formula & symmetry & system & theory & result & measured \\
\hline
Hg2AsI2 & P-1, triclinic & cell parameters taken from Hg2SbI2 & rVV10 & computed smallest direct gap 1.627 eV & - \\
barium germanate & R-3, rhombohedral & - & DFT-LDA & computed smallest direct gap 3.537 eV & - \\
Ba2GeSe4 & P2_1/m, monoclinic & - & GGA-PBEsol & computed smallest direct gap 1.288 eV & - \\
B3N2P & I-4m2, tetragonal & P = 5 GPa & MGGAC & computed smallest direct gap 2.356 eV & - \\
MgBeZn2Se4 & R3m, rhombohedral & - & r²SCAN & computed smallest direct gap 2.458 eV & - \\
CaO & P42/mnm & - & WC & computed smallest direct gap 3.030 eV & CaO (phase not stated): smallest direct gap 6.93 eV (85 K, from exciton states) \\
Pd3Nb2O8 & P-1, triclinic & - & HSE12s & computed smallest direct gap 2.807 eV & - \\
Cs2PoI6 & I4/m, tetragonal & biaxially strained by +1.5% in the (001) plane & GGA-PBEsol & computed smallest direct gap 1.680 eV & - \\
Cs4OBrI & I4mm, tetragonal & - & r²SCAN & computed smallest direct gap 1.130 eV & - \\
Cs2KInBr4 & P2/m & at 6 GPa & rSCAN & computed smallest direct gap 2.797 eV & - \\
strontium hexafluorogermanate & Fm-3m, cubic & - & HSE & computed smallest direct gap 8.678 eV; shear modulus (Hill average) 20.77 GPa; Young's modulus (Hill average) 55.07 GPa; elastic constant C11 135.8 GPa; elastic constant C12 11.16 GPa; elastic constant C44 7.76 GPa & - \\
MgMoN2 & P63/mmc & +2.4% biaxial strain in the (11-20) plane & rMGGAC & computed smallest direct gap 1.722 eV & - \\
3R-ScCuO2 & - & - & HSE & computed smallest direct gap 3.652 eV & optical gap 3.88 eV (3-layer polytype, powder, UV-vis absorption spectra) \\
MgZnO2 & P3m1 & -2% biaxial strain in the (0001) plane & r2SCAN0 & computed smallest direct gap 4.357 eV & MgZnO2 (alloy, P63mc): band gap 4.5 eV (film) \\
Cs2TiCl4Br2 & C2/m & on the lattice of Cs2HfCl4Br2 & HSE & computed smallest direct gap 3.272 eV & - \\
GaAl4Sb5 & I-4m2, tetragonal & - & optB86b-vdW & computed smallest direct gap 0.829 eV & Al0.8Ga0.2Sb (alloy, F-43m): band gap 1.49 eV (300 K, cast ingot, p-type 8.6e17 to 2.8e18 cm-3, optical) \\